Calculated properties

At the MN12-SX level, GaIn$_{3}$Y$_{4}$O$_{12}$ [#2] shows a calculated band gap of 3.54 eV. At the HSE level, Pd$_{7}$Pt$_{3}$Fe$_{2}$ [#12] (in the unit cell of Fe$_{2}$Pt$_{3}$Ni$_{7}$) shows a calculated band gap of 0.00 eV. At the LAK level, Al$_{3}$In$_{2}$As$_{4}$Sb [#44] (in the unit cell of Ga$_{2}$Al$_{3}$As$_{4}$Sb) shows a calculated band gap of 1.35 eV. In the lab, Cu2BaSe2 (Pnma) shows an optical gap of 1.8 eV (roughly, at room temperature, by optical transmission and diffuse reflectance, on a polycrystal). According to M06-HF, orthorhombic Cu$_{2}$BaSe$_{2}$ has a calculated band gap of 6.89 eV.